Computed values

Task: estimate the r²SCAN result for RbNaTeCl$_6$ (P312) (-2.4% uniaxial strain parallel to [1$\bar{1}$00]) (remark: without LO-TO splitting).
Answer: ω$_{max}$(Γ) 278 cm^-1

Q: What does SevenNet-l3i5 (machine-learned potential) give for Sc$_2$NbSi$_2$ (P4/mbm) (remark: without LO-TO splitting)?
A: The ω$_{max}$(Γ) is 395 cm^-1.

Task: estimate the PET-OMAD-S+D3(BJ) (machine-learned potential) result for YAgZrS$_4$ (Imma) (remark: without LO-TO splitting).
Answer: ω$_{max}$(Γ) 357 cm^-1

Q: What does rVV10 give for 3R-TaSe$_2$ (+3% [1$\bar{1}$00]/[11$\bar{2}$0] shear strain) (remark: without LO-TO splitting)?
A: The ω$_{max}$(Γ) is 237 cm^-1.

Task: estimate the EAM (force field) result for Heusler TiCu$_2$Al (-1.5% uniaxial strain parallel to [110]) (remark: without LO-TO splitting).
Answer: ω$_{max}$(Γ) 259 cm^-1

Q: What does GGA-PBEsol give for SrClBr (R-3m) (-0.5% biaxial strain in the (11-20) plane) (remark: without LO-TO splitting)?
A: The ω$_{max}$(Γ) is 175 cm^-1.

Task: estimate the AM05 result for full-Heusler MnCo$_2$Ge (remark: without LO-TO splitting).
Answer: ω$_{max}$(Γ) 277 cm^-1

Q: What does GGA-PBEsol give for ScNbAl$_4$ (F$\bar{4}$3m) (remark: without LO-TO splitting)?
A: The ω$_{max}$(Γ) is 525 cm^-1.

Task: estimate the r²SCAN result for rock salt InP (Fm$\bar{3}$m) (remark: without LO-TO splitting).
Answer: ω$_{max}$(Γ) 158 cm^-1
Experiment gives InP (zincblende, F-43m) a highest zone-centre phonon of 308.2 cm⁻¹ (4.2 K, quoted from earlier work).

Task: estimate the r²SCAN result for BaAgI5Br (P1) (remark: without LO-TO splitting).
Answer: ω$_{max}$(Γ) 161 cm^-1

Q: What does MACE-MPA-0 (machine-learned potential) give for CaBi$_2$O$_6$ (P$\bar{3}$1m) (-0.5% (0001) biaxial strain) (remark: without LO-TO splitting)?
A: The ω$_{max}$(Γ) is 570 cm^-1.

Task: estimate the GGA-PBEsol result for CaLi$_2$InS$_4$ (I$\bar{4}$2m) (remark: without LO-TO splitting).
Answer: ω$_{max}$(Γ) 424 cm^-1